Computed values

r2SCAN+rVV10 run on As2SO6 (P21212) finished: net moment = 0.00 μB/atom
r2SCAN run on hexagonal NaNbS2 (P63/mmc) finished: calculated least direct gap = 1.48 eV
r2SCAN+rVV10 run on tetragonal Cs3CdBr5 (I4/mcm) finished: density = 4.31 g/cm³, energy above competing phases = 12 meV/atom, cohesive energy = 2.97 eV/atom
r2SCAN run on trigonal Mg5CdS6 (P31m) finished: electronic permittivity by r2SCAN = 3.99
r2SCAN run on Mn3Ag3SbAs2 (P-62m) finished: energy of formation = -0.07 eV/atom
r2SCAN+rVV10 run on scheelite lithium holmium tetrafluoride (remark: 4f levels left out) finished: calculated band gap = 8.85 eV
r2SCAN run on monoclinic Mn2Fe2Se5 (C2) finished: energy of formation = -0.59 eV/atom
r2SCAN run on tetragonal ZrFe2Ir5 (I4/mmm) finished: density = 16.78 g/cm³, energy above competing phases = 50 meV/atom, cohesive energy = 6.78 eV/atom, states at Fermi level = 0.39 per eV per atom
r2SCAN run on monoclinic SrTiF5 (P21/c) finished: density = 3.39 g/cm³, energy above competing phases = 28 meV/atom, cohesive energy = 5.44 eV/atom
PBE run on rhombohedral TiBH (R-3m) finished: volume = 7.9 Å³/atom
r2SCAN+rVV10 run on orthorhombic RbBiCo2O5 (Cmc21) finished: energy of formation = -1.33 eV/atom
r2SCAN+U run on γ-ferrous orthosilicate finished: volume = 10.0 Å³/atom; vs expt.: volume 9.98 Å³/atom (293 K, diffraction)
PBE run on NiAs-type titanium monoantimonide (P63/mmc) finished: density = 6.34 g/cm³, energy above competing phases = 22 meV/atom, cohesive energy = 4.46 eV/atom, states at Fermi level = 0.95 per eV per atom
r2SCAN+U run on tetragonal BaFeSi2O6 (P4/m) finished: net moment = 0.00 μB/atom
r2SCANh run on monoclinic CrAs2O7 (P21) finished: volume = 13.4 Å³/atom
HSE06+D3 run on trigonal Tl3LuO4 (P3m1) finished: volume = 16.3 Å³/atom
HSE06 run on triclinic Si3H3OBr7·2H2O (P1) finished: calculated least direct gap = 5.43 eV
r2SCAN run on hexagonal YbZnSn (P63mc) finished: volume = 22.8 Å³/atom; vs expt.: volume 23.32 Å³/atom (diffraction)
r2SCAN run on monoclinic CoNiGe2 (P21/m) finished: net moment = 0.00 μB/atom
r2SCAN+U run on monoclinic Li6CuFe2O10 (C2/m) finished: volume = 8.7 Å³/atom
r2SCAN run on tetragonal LaCrSiN (P4/nmm) finished: largest atomic moment = 2.83 μB, magnetisation = 0.00 T, size of the spin polarisation at Fermi level = 0.0 %, lead of parallel spins over the best other order = -317.2 meV per magnetic atom
r2SCAN run on tetragonal Ni2AlP2 (I4/mmm) finished: net moment = 0.00 μB/atom
HSE06 run on hexagonal KPt2Au3 (P6/mmm) finished: calculated band gap = 0.00 eV
r2SCAN+rVV10 run on hexagonal ZrPH (P-6m2) finished: energy of formation = -1.19 eV/atom